Calculated properties

At the PBE+D3(BJ) level, tantalum molybdenum sulfide (TaMoS4) in #12 (+3% strain applied along the [010] axis) shows an average volume per atom of 18.3 Å³/atom.

At the PET-OMat-S (machine-learned potential) level, Ge1 Si1 in #160 (-0.5% isotropic strain within the (11-20) plane) shows an average volume per atom of 21.8 Å³/atom.

According to PET-MAD-S 1.6 (machine-learned potential), Mo1 O6 Se1 in #123 (under 7.5 GPa) has an average volume per atom of 12.1 Å³/atom.

At the PET-OMat-S (machine-learned potential) level, Fe9CoPt2 in P2/m shows an average volume per atom of 12.6 Å³/atom.

According to PET-OMat-S (machine-learned potential), Ga5AlP3As3 in Cm (-2% uniaxial strain along [100]) has an average volume per atom of 22.1 Å³/atom.

According to PET-OMat-S+D3(BJ) (machine-learned potential), delafossite CuAlO2 in R-3m has an average volume per atom of 9.9 Å³/atom. As measured, it has a volume of 10.04 Å³/atom (diffraction).

At the DFT (LDA) level, Ge3 Si1 Sn4 in #156 (-1.5% isotropic strain within the (0001) plane) shows an average volume per atom of 26.3 Å³/atom.

At the DFT-PBEsol level, Zr2GeSiTe8 in Pmmm shows an average volume per atom of 30.5 Å³/atom.